Q: What does HSE06 hybrid DFT give for LuRh(BO<sub>3</sub>)<sub>2</sub> (R-3)?
A: The calculated energy gap is 3.87 eV.

Q: What does HSE06 hybrid DFT give for Zn<sub>3</sub>H<sub>2</sub>Cl<sub>4</sub> (C222)?
A: The calculated energy gap is 5.70 eV.

Task: estimate the r²SCAN+rVV10 result for Cs<sub>5</sub>S<sub>2</sub>Cl (P2<sub>1</sub>/c).
Answer: volume per atom 39.8 Å³ per atom

Task: estimate the r2SCAN meta-GGA result for SrCaRh4B4 (F222).
Answer: net magnetization 0.00 μ_B/atom

Q: What does r2SCAN meta-GGA give for VMnCoB<sub>2</sub> (Imm2)?
A: The bulk modulus K is 242 GPa.

Q: What does HSE06 hybrid DFT give for potassium germanium chloride (P2<sub>1</sub>2<sub>1</sub>2<sub>1</sub>)?
A: The calculated energy gap is 4.17 eV.

Task: estimate the DFT (PBEsol) result for Li<sub>7</sub>Rh<sub>7</sub>B<sub>4</sub> (Cmmm).
Answer: volume per atom 12.1 Å³ per atom

Task: estimate the r2SCAN meta-GGA result for Co<sub>3</sub>SnGeS<sub>2</sub> (R-3m).
Answer: density ρ 7.11 g/cm^3, cohesive energy (E<sub>coh</sub>) 4.11 eV/atom and Fermi-level density of states 0.22 per eV per atom

Task: estimate the DFT (PBE) result for LiBiO<sub>2</sub> (Ibam).
Answer: volume per atom 14.9 Å³ per atom
In experiments on it, the volume is 14.51 Å³/atom (diffraction).

Task: estimate the r²SCAN+rVV10 result for tin monosulfide (Cmc2<sub>1</sub>).
Answer: valence-band-edge weight projected onto tin s orbitals 32 %

Q: What does r2SCAN meta-GGA give for Na2Ag(CN)3 (Cm)?
A: The volume per atom is 16.9 Å³ per atom.

Task: estimate the r²SCAN+U result for FeOsO<sub>4</sub> (P2<sub>1</sub>/c).
Answer: calculated smallest direct band-gap energy E<sub>g</sub>,dir 0.38 eV

Q: What does DFT (PBE) give for LiFe<sub>6</sub>Ge<sub>6</sub> (P6/mmm)?
A: The density ρ is 7.39 g/cm^3, the E<sub>hull</sub> (compound itself excluded from the hull) is -34 meV per atom, the cohesive energy (E<sub>coh</sub>) is 4.31 eV/atom and the Fermi-level density of states is 0.53 per eV per atom.
When LiFe6Ge6 (hexagonal, P6/mmm) is measured, the density is 7.21 g/cm³ (directly measured, not X-ray density).

Q: What does HSE06 hybrid DFT give for Li<sub>5</sub>ON (Imm2)?
A: The calculated energy gap is 2.02 eV.

Task: estimate the r²SCAN+U result for MoO(PO<sub>4</sub>) (Cc).
Answer: calculated energy gap 1.83 eV

Q: What does r²SCAN0 give for aluminum phosphate (Cc)?
A: The volume per atom is 13.9 Å³ per atom.
In the lab, AlPO4 (P3121) shows a volume of 12.89 Å³/atom (diffraction).